First-principles data

Mn3V2O8 (Cmce), (130) surface by HSE06, as a correction to r²SCAN+U+rVV10 (remark: about 0.4 eV less on a face of like energy) → HSE06 depth of the valence band maximum below the vacuum level 7.24 eV, hybrid-functional (HSE06) electron affinity at the most stable facet 4.32 eV
Ga2GeTe(110) surface (No. 122) by HSE06, as a correction to r²SCAN+rVV10 → HSE06 depth of the valence band maximum below the vacuum level 4.88 eV, hybrid-functional (HSE06) electron affinity at the most stable facet 3.61 eV
molybdenum ditelluride (MoTe2) (No. 194), (0001) facet by HSE06, as a correction to r²SCAN+rVV10 → HSE06 depth of the valence band maximum below the vacuum level 4.82 eV, hybrid-functional (HSE06) electron affinity at the most stable facet 3.94 eV; vs measured: ionisation energy 4.9 eV ((0001) face, photoemission); MoTe2 (P63/mmc): electron affinity 4.14 eV (film, 5.6 nm, UPS valence edge combined with the Tauc gap)
Cs2RbSbCl6(110) surface (No. 225) by HSE06, as a correction to r²SCAN+rVV10 (remark: the crystal distorts in a learned potential) → HSE06 depth of the valence band maximum below the vacuum level 5.95 eV, EA (HSE06) 1.79 eV
Sc4O4Se3(100) surface (No. 38) by HSE06, as a correction to r²SCAN+rVV10 (remark: a learned potential puts a cut that couldn't be used 0.12 J/m² lower; the crystal distorts in a learned potential) → HSE06 depth of the valence band maximum below the vacuum level 5.34 eV, EA (HSE06) 3.97 eV
ZnC4N2H14Cl4 (P21/c), (010) surface by HSE06, as a correction to r²SCAN+rVV10 (remark: the crystal distorts in a learned potential) → HSE06 depth of the valence band maximum below the vacuum level 7.67 eV, EA (HSE06) 2.27 eV
SrBe3O4(0001) surface (No. 190) by HSE06, as a correction to r²SCAN+rVV10 (remark: from the mean of two faces 1.7 eV apart) → HSE06 depth of the valence band maximum below the vacuum level 6.07 eV, hybrid-functional (HSE06) electron affinity at the most stable facet 0.32 eV
CdGaAsS(11-20) surface (No. 160) by HSE06, as a correction to r²SCAN+rVV10 → HSE06 depth of the valence band maximum below the vacuum level 5.65 eV, hybrid-functional (HSE06) electron affinity at the most stable facet 4.06 eV
BiOS (Cmce), (100) surface by HSE06, as a correction to r²SCAN+rVV10 → HSE06 depth of the valence band maximum below the vacuum level 5.22 eV, EA (HSE06) 4.15 eV
Cd2Zn2Te3Se (C2), (11-1) surface by HSE06, as a correction to r²SCAN+rVV10 → HSE06 depth of the valence band maximum below the vacuum level 5.76 eV, EA (HSE06) 3.99 eV
orthorhombic lanthanum scandate(100) surface (No. 62), atoms: as cut, against: GaAs by HSE06, as a correction to r²SCAN → HSE06 depth of the valence band maximum below the vacuum level 8.19 eV, EA (HSE06) 2.32 eV
MgSnAsP(001) surface (No. 24) by HSE06, as a correction to r²SCAN+rVV10 → HSE06 depth of the valence band maximum below the vacuum level 5.68 eV, hybrid-functional (HSE06) electron affinity at the most stable facet 3.77 eV